Calculated properties

[PBEsol] Mg16S15Br in I-43m: shear modulus = 16 GPa, Young's modulus = 42 GPa
[r²SCAN+D4] rhombohedral antimony selenide in R-3m, (01-15) facet: ionization potential = 4.55 eV [measured: Sb2Se3 (orthorhombic, Pbnm setting, Pnma): ionisation energy 5.13 eV ((100) face, XPS valence band edge and secondary electron cut-off)]
[r2SCAN] Hf3SnO8 in P-1: volume = 11.6 Å³ per atom
[r²SCAN+rVV10] Cu2CdSn3S8 in R-3m: energy of formation = -0.54 eV per atom
[the study of a defect (r²SCAN, against HSE06's band edges)] GaGeO3 in P-31m, Fe on Ge's site: defect's formation energy in mid-gap, under the growth that favours it = 1.87 eV
[r²SCAN+rVV10] SiNF in Pmn21: density = 3.01 g/cm³, energy above competing phases = 13 meV/atom, cohesive energy = 5.71 eV/atom
[r2SCAN] K2CuP in Cmcm, (100) surface: ionization potential = 1.46 eV
[r2SCAN] Hf3Tc2In in P4/mmm: density = 12.49 g/cm³, energy above competing phases = -26 meV/atom, cohesive energy = 6.17 eV/atom, states at Fermi level = 0.45 per eV per atom
[evGW0 from r²SCAN] MgHg2Se3 in Imm2: least direct gap by evGW0 = 1.16 eV
[r²SCAN+D4] Ge3Te4 in R-3m, (10-17) facet: work function = 4.95 eV
[G0W0 with the Wannier-Mott model (from r²SCAN)] rhombohedral aluminum carbide (remark: estimated for the indirect exciton, with the direct one at 3.06 eV, and with the binding by the Wannier-Mott model): calculated optical gap by G0W0 and the Bethe-Salpeter equation = 2.34 eV [measured: band gap 3.0 eV (approximate value)]
[HSEsol] Bi6O8S in R-3: calculated least direct gap = 3.20 eV, calculated band gap with spin-orbit coupling = 2.62 eV, density = 8.65 g/cm³, energy above competing phases = 55 meV/atom
[r²SCANh] delafossite silver ferrite in R-3m: largest atomic moment = 4.00 μB, magnetisation = 0.00 T, lead of parallel spins over the best other order = -2 meV per magnetic atom
[r2SCAN] spinel MnV2O4, (311) facet (remark: may be polar): surface energy = 1.47 J/m²
[r²SCAN+U] Mg2V4O9 in C2/c: net moment = 0.00 μB per atom
[r2SCAN] La2IrGa in P21/m: volume = 26.3 Å³ per atom